tetragonal In$_5$P$_3$As$_2$ (space group I-4m2, no. 119) by PBEsol+D3(BJ) => calculated smallest valence-to-conduction band gap at the same k-point 0.345 eV; vs experiment: In5P3As2 (alloy, F-43m): band gap 0.93 eV (film, 4 K, photoluminescence)
monoclinic titanium orthosilicate (TiSiO$_4$) (space group P2, no. 3), +1.5% biaxial strain parallel to (100) by LDA => calculated smallest valence-to-conduction band gap at the same k-point 3.920 eV
trigonal GaAlSb$_2$ (space group P3m1, no. 156) by PBE0@PBE => calculated smallest valence-to-conduction band gap at the same k-point 1.341 eV
monoclinic AlB$_7$N$_8$ (space group Cm, no. 8), at 2 gigapascals by HSE06@PBE => calculated smallest valence-to-conduction band gap at the same k-point 3.619 eV
Hf$_3$S$_4$Se$_2$, sheet, in-plane ε$_{xx}$ = ε$_{yy}$ = -1.5% by r2SCAN => calculated smallest valence-to-conduction band gap at the same k-point 1.296 eV
SnZnSSe, sheet, in the SnCdSSe lattice by HSE06 => calculated smallest valence-to-conduction band gap at the same k-point 1.051 eV
monoclinic SnSiO$_4$ (space group P2$_1$, no. 4), -1% biaxial strain parallel to (010) by PBE0@PBE => calculated smallest valence-to-conduction band gap at the same k-point 5.146 eV
LiAlO2 (space group P4mm) by LAK => calculated smallest valence-to-conduction band gap at the same k-point 2.170 eV